First-principles data

Calculations on tetragonal MgGa2Te4 (magnesium gallium telluride) in I422 with HSE12s yield a computed lowest direct bandgap of 0.196 eV.
With HSE06, we obtain for tetragonal Rb2LaReN4 (rubidium lanthanum rhenium nitride) in I-4 a computed lowest direct bandgap of 2.958 eV.
Calculations on monoclinic C6Cl4Se6Ru2 in C2/m (at a pressure of 2 GPa) with DD-RSH-CAM yield a computed lowest direct bandgap of 2.757 eV.
With r2SCAN, we obtain for tetragonal ordered Al0.8Ga0.2As in I-4 a computed lowest direct bandgap of 2.278 eV.
Calculations on Mg2Pb2Zn3S7 in Cm (on the lattice of Mg2Cd2Zn3S7) with HSE06 yield a computed lowest direct bandgap of 3.129 eV.
Calculations on a two-dimensional (2D) nanosheet of B2NSb with PBE0@PBE yield a computed lowest direct bandgap of 1.544 eV.
Calculations on hexagonal TlYbSe2 (thallium ytterbium selenide) in P63/mmc (lattice fixed to that of CsYbSe2) with PBE0 (remark: 4f levels left out) yield a computed lowest direct bandgap of 3.458 eV.
With DSH, we obtain for trigonal HfSnO4 (hafnium tin oxide) in P-3m1 a computed lowest direct bandgap of 4.922 eV.
With DD-RSH-CAM, we obtain for tetragonal PbAgOBr in P4/nmm a computed lowest direct bandgap of 2.000 eV.
Calculations on orthorhombic ordered Hg0.75Mg0.25S0.5Se0.5 in Cmm2 with HSE06 yield a computed lowest direct bandgap of 0.986 eV.
With vdW-DF2, we obtain for tetragonal ordered Cs0.25Rb0.25K0.5CaSb in I4mm a computed lowest direct bandgap of 1.529 eV.
Calculations on tetragonal ordered CsBa0.5Sr0.5TeF in P4mm (at a pressure of 3 GPa) with evGW0@PBEsol yield a computed lowest direct bandgap of 2.484 eV.
Calculations on Mg2SnO4 in C2/m with LDA yield a computed lowest direct bandgap of 2.605 eV.
With mTASK, we obtain for trigonal ordered In0.125Ga0.875Te0.375Se0.625 in P3m1 a computed lowest direct bandgap of 1.306 eV.
Calculations on trigonal Zr3Pt2NiGe3 (zirconium platinum nickel germanide) in P3m1 ((11-20) biaxial strain, ε = +1%) with DSH+SOC yield a computed lowest direct bandgap of 1.453 eV.
With PBE0, we obtain for rhombohedral CuSiAsS in R3m a computed lowest direct bandgap of 1.978 eV and a median ħω of optical transitions of 5.914 eV.
With HSE06+D3, we obtain for hexagonal WS2 (tungsten sulfide) in P-6m2 (at a pressure of 1.5 GPa) a computed lowest direct bandgap of 2.456 eV and a reciprocal of the direction-averaged inverse hole effective mass of 0.761 m0. Experiment gives WS2 (P63/mmc) at ambient pressure a smallest direct gap of 1.98 eV (300 K, A exciton transition energy, exciton binding not added). Experiment gives WS2 (single layer, P63/mmc) a hole mass of 0.39 m_e (monolayer, film, 300 K, parabolic fit of ARPES bands).
With r2SCAN, we obtain for orthorhombic Al3Lu2P3S3 in Pmm2 a computed lowest direct bandgap of 2.091 eV.
Calculations on Pb2Te3 in C2/c with M06-SX yield a computed lowest direct bandgap of 1.060 eV.
With mBEEF, we obtain for C26H28N4O2 in P21/c (at 1 GPa) a computed lowest direct bandgap of 2.296 eV.
Calculations on Cd2Hg2S3Se in Pm (-2.25% biaxial strain in the (010) plane) with PBEsol0 yield a computed lowest direct bandgap of 1.536 eV.
With r2SCAN, we obtain for Al2SnS4 in Cmcm a computed lowest direct bandgap of 1.181 eV.
With HSE06, we obtain for Ca2B2SiO7 in P-421m (-2% uniaxial strain along [100]) a computed lowest direct bandgap of 7.902 eV.
Calculations on tetragonal WO3 (tungsten oxide) in P-421m with HSE06@PBE yield a computed lowest direct bandgap of 2.809 eV. Measurements on WO3 (P21/c) find a smallest direct gap of 3.5 eV (direct optical gap, photoelectrochemical).
Calculations on orthorhombic Al2In3B3P8 in P222 ((010) biaxial strain, ε = +1%) with r2SCAN yield a computed lowest direct bandgap of 0.868 eV.
Calculations on rhombohedral RbGeCl3 in R-3 with mBEEF yield a computed lowest direct bandgap of 4.651 eV. Experimentally, RbGeCl3 (P21/m) has an optical gap of 3.9 eV (powder, UV-visible absorption edge).
With HSE06, we obtain for trigonal RaSb2O6 in P-31m (+3% biaxial (0001) strain at constant perpendicular cell length) a computed lowest direct bandgap of 3.998 eV, an E_strained − E_unstrained of 26.41 meV atom⁻¹ and an average in-plane normal stress (+ tensile, − compressive) of 8.663 GPa.
Calculations on tetragonal LiBa2CuO4 (lithium barium copper oxide) in P4/mmm with PBEsol0 yield a computed lowest direct bandgap of 3.067 eV.
With evGW0@PBEsol, we obtain for orthorhombic C2N2Te3 in Pnma (at a pressure of 1 GPa) a computed lowest direct bandgap of 2.838 eV.
With HSE06, we obtain for tetragonal HgAu2GeS4 in I-42m (lattice fixed to that of Ag2HgGeS4) a computed lowest direct bandgap of 0.267 eV.
With sX-LDA, we obtain for orthorhombic ordered In0.75Al0.25P0.75As0.25 in Amm2 a computed lowest direct bandgap of 0.988 eV.
Calculations on monoclinic PbBi2O4 (lead bismuth oxide) in C2/m with HSE06 yield a computed lowest direct bandgap of 2.266 eV and a reciprocal of the direction-averaged inverse hole effective mass of 0.709 m0.